First-principles data

crystal  space group  system  functional  remark  result  lab value
Pb₅Rh₃Nd₂  Cmc2₁  gap: HSE06  Meep, on r2SCAN  -  mask ΔBF between two pitches 12.3 nm; dense L/S contrast of the mask 92.3 %  -
GeVO₄  I4₁md  -  r2SCAN+U  -  rigidity modulus 142 GPa; E 360 GPa  -
Nd₄Sr₃O₉  Cc  -  r2SCAN0  without LO-TO splitting  highest Γ-point phonon frequency 550 1/cm  -
defect chalcopyrite Ga₂ZnS₄  -  -  HSE06  -  computed band gap E_g 3.49 eV  -
Zn₃Rb₂O₄  C2/c  -  ensemble Monte Carlo (on r2SCAN's valleys corrected by HSE06)  -  peak electron drift velocity at 600 K 1.549 10⁷ cm/s; field E at which electron v_d reaches 90% of v_max at 600 K 360 kV/cm; electron drift mobility in the field direction from Monte Carlo simulation at 600 K 42 cm²/Vs; average energy per electron at 600 K in an electric field of 100 kV/cm 0.089 eV; average electron transit velocity for the first 50 nm traveled in a 100 kV/cm field at 600 K 0.40 10⁷ cm/s; electron v_d at 100 kV/cm, 600 K 0.41 10⁷ cm/s  -
BaMn₂O₉P₂  C2  -  Boltzmann equation in r2SCAN+U  -  wave-like tunneling fraction of the lattice thermal conductivity at 300 K from the Boltzmann transport equation with r2SCAN+U 10.23 %; average phonon linewidth-to-frequency ratio at 300 K from the Boltzmann transport equation with r2SCAN+U 2.29 %  -
Ag₂S₃  Fdd2  -  HSEsol  -  total (electronic + ionic) dielectric constant 7.4  -
Cu2CdSnTeSe3  Cm  -  r2SCAN+rVV10  -  E_form -0.38 eV atom⁻¹  -
CdSiAsP  I2₁2₁2₁  -  r²SCAN  -  atomic volume 22.6 Å³ per atom  -
chalcopyrite AlCuSe₂  I4̄2d  -  B3LYP  -  E_form -0.92 eV atom⁻¹  -
Nb₃NaTe₄O₁₆  P2₁/m  -  r²SCAN  -  E_form -1.96 eV atom⁻¹  -
In₄CdP₄Se  R3m  -  HSE06  -  computed smallest direct band-gap energy E_g,dir 1.20 eV; computed fundamental gap including spin–orbit effects 1.15 eV; theoretical density 4.89 g/cc; E_hull (compound itself excluded from the hull) 15 meV per atom  -
Ga2TeS2  I41md  -  at 0 K, r2SCAN  -  maximum clamped Pockels coefficient r^S 1.44 pm/V; max. n³r^S/ε (ε parallel to the field) 2.61 pm/V; constant-strain EO figure of merit n³r in the most favorable direction 18.9 pm/V  -
WTa₂  I4/mmm  -  Ziman's formula (on r2SCAN's electron-phonon coupling, with PBEsol's spin-orbit correction)  -  d ln ρ_e-ph/dT at T = 300 K (r2SCAN, SOC-corrected where applicable) 0.356 % per K  -
AuAsO4  C2/c  -  r²SCAN  -  rigidity modulus 16 GPa; E 39 GPa  -
Na2Ca2(CO3)3  Amm2  -  r2SCAN+rVV10  -  atomic volume 11.8 Å³ per atom  volume = 12.12 Å³/atom (diffraction)
Al₃Au₈La₃  Immm  -  isotropic Eliashberg theory in r2SCAN  -  superconducting critical temperature T_c from the isotropic Eliashberg equations 0.8 K  -
CdLaSr  I4/mmm  -  r²SCAN  -  compression modulus 25 GPa  -
sinoite (Si₂ON₂)  -  -  r2SCAN+rVV10  -  atomic volume 11.8 Å³ per atom  volume = 11.82 Å³/atom (diffraction)
Zn₃Ba₂F₁₀(100) surface  C2/m  -  r2SCAN+rVV10  -  γ_surf 0.76 J/m2  -
Zr₂HfMg₂  I4/mmm  -  r²SCAN  -  E_form -0.03 eV atom⁻¹  -
BiSnZnAs  R3m  -  r2SCAN+rVV10  -  E_form 0.03 eV atom⁻¹  -
TlCu₂La₂  P4/mbm  -  Meep, on r2SCAN  -  extinction ratio of the wire grid at 248 nm 20.4 dB; WGP transmittance at 248 nm 46 %  -
Ti₃GeO₈  C222  gap: HSE06, wavelength: 589, thickness: 500  r2SCAN with independent particles and HSE06's gap, at long wavelengths  -  long-wavelength refractive index (IPA) 2.199; IPA birefringence Δn(0) in the static limit 0.012  -
InMgLi  P6₃/mmc  -  r²SCAN  -  imaginary part of the interband dielectric function averaged over 800–2500 nm 50.1; average C_abs/V of a small sphere in water (λ = 700–1350 nm) 2.36 μm² per μm³; average C_abs/V of a small sphere in water (λ = 400–700 nm) 13.8 μm² per μm³  -
SnZnAg₂Te₄  I4̄  -  Boltzmann equation in r2SCAN  -  off-diagonal fraction κ_OD/κ_L at 300 K (BTE, r2SCAN) 4.71 %; max/min LTC anisotropy at 300 K (DFT-r2SCAN + BTE) 1.02; lattice thermal conductivity along the least conductive direction at 300 K (BTE, r2SCAN) 1.66 W/m·K; average frequency-normalised phonon broadening at 300 K at the r2SCAN level 3.9 %; mean phonon thermal conductivity at 300 K calculated with the r2SCAN functional 1.69 W/m·K  -
CrLiP₂O₇  C2  -  r2SCAN+U  -  lowest optical phonon frequency ω_opt(Γ) 50 1/cm  -
cubic SnNb₃  -  -  r²SCAN  -  E_form -0.23 eV atom⁻¹  NbSn0.3333 (alloy, Pm-3n): formation enthalpy = -21.59 kJ/mol (298 K, Knudsen effusion mass spectrometry at high temperature)
AlHf₂N MAX phase  P6₃/mmc  -  r2SCAN+rVV10  -  compression modulus 169 GPa  -
chalcopyrite InCuTe₂  -  temperature: 300  r2SCAN+rVV10  -  LTC in the direction of easiest heat flow at 300 K from the phonon Boltzmann equation at the r2SCAN level 8.21 W/m·K; Tr(κ_L)/3 of the isotopically pure material at 300 K (BTE, r2SCAN functional) 8.27 W/m·K; proportion of heat-carrying phonon scattering due to four-phonon interactions in an r2SCAN BTE calculation at 300 K 19.0 %; Λ_50 at 300 K (phonon BTE, r2SCAN) 137.4 nm; lattice thermal conductivity along the a axis at 300 K from the Boltzmann transport equation with r2SCAN 8.21 W/m·K; lattice thermal cond. κ_latt ∥ b (T = 300 K, r2SCAN, Boltzmann eq.) 8.21 W/m·K  thermal conductivity = 4.9 W/(m K) (chalcopyrite, 300 K)
Ba2Ni3N2  Aea2  -  r²SCAN  -  E_form -0.49 eV atom⁻¹  -
clinopyroxene MgCaGe₂O₆  -  -  r²SCAN  -  E_form -2.46 eV atom⁻¹  -